compound; symmetry; case; functional; remark; result; experiment
CdS (cadmium sulphide); P6₃/mmc; -; GGA-PBEsol; -; calculated band gap 0.6 eV; CdS (wurtzite, P63mc): band gap = 2.45 eV (direct)
vanadium dioxide(B); -; (001)-oriented surface, d_slab = 18.5 Å; r2SCAN meta-GGA; -; net spin moment 0.3 Bohr magnetons per atom; -
GeSe₂ (germanium diselenide); -; two-dimensional crystal; GGA-PBE; -; "calculated HOMO-LUMO gap 0.000 eV; calculated largest energy gap near the Fermi level 0.512 eV"; -
Mg₂CdHgTe₄; Cm; (010)-oriented surface, d_slab = 7.0 Å; HSE06@PBE; -; calculated band gap 2.3 eV; -
Ti₈C₅; R3̄m; O at the C position (OC) (site 2 of 3), 1 out of 20; r2SCAN meta-GGA; -; substitution energy E_sub -4.0 eV; -
SnWTe₄; P6̄m2; In at the Sn position (InSn), 1 out of 4; rev-vdW-DF2; -; density of states N(E) averaged over approximately EF ± 0.4 eV 0.396 states/eV per atom; -
RbNaClI; P4mm; (110)-oriented surface, d_slab = 12.9 Å; HSE06@PBE; -; calculated band gap 4.8 eV; -
Ge; P-3m1; under -2% of biaxial strain in the (0001) plane; rev-vdW-DF2; -; calculated HOMO-LUMO gap 0.018 eV; -
zincblende gallium phosphide; -; (110)-oriented surface, d_slab = 9.7 Å; HSE06@PBE; -; calculated band gap 1.7 eV; bulk GaP (F-43m): band gap = 2.26 eV (300 K)
HfSnO4; Cmmm; (100) surface, 10.1 Å film; rSCAN; doubtful: it includes the strain energy of another functional's geometry; specific surface energy 1.3 J m⁻²; -
Hf₃SSe₅; P3m1; neutral S-site vacancy (VS), pure-element reservoirs, 63-atom supercell; PBE+D3(BJ); doubtful; E_form 4.0 eV; -
Mn₂Sb (dimanganese antimonide); P4/nmm; (100)-oriented surface, d_slab = 3.9 Å; GGA-PBEsol; not the ground state; "density of states N(E) averaged over approximately EF ± 0.2 eV 0.970 states/eV per atom; largest local magnetic moment (spin contribution) 3.268 μB"; -
CdZnSeTe; R3m; (112̄0)-oriented surface, d_slab = 8.8 Å; WC; -; ionisation energy 5.5 eV; -
body-centered cubic potassium; -; (001)-oriented surface, d_slab = 7.8 Å; GGA-PBEsol; -; specific surface energy 0.1 J m⁻²; K (Im-3m): mean surface energy = 0.12 J/m²
chalcopyrite CuGaSe2; I-42d; (110) surface, 6.0 Å film; r2SCAN+D3(BJ); -; calculated band gap 0.8 eV; bulk CuGaSe2 (I-42d): band gap = 1.6 eV
1T-tin disulfide; -; two-dimensional crystal, number of layers: 3; PBE+D3; -; electron affinity χ 5.6 eV; SnS2 (P-3m1): electron affinity = 4.16 eV (single crystal, 300 K, slight surface contamination, possible band bending, XPS and IPES)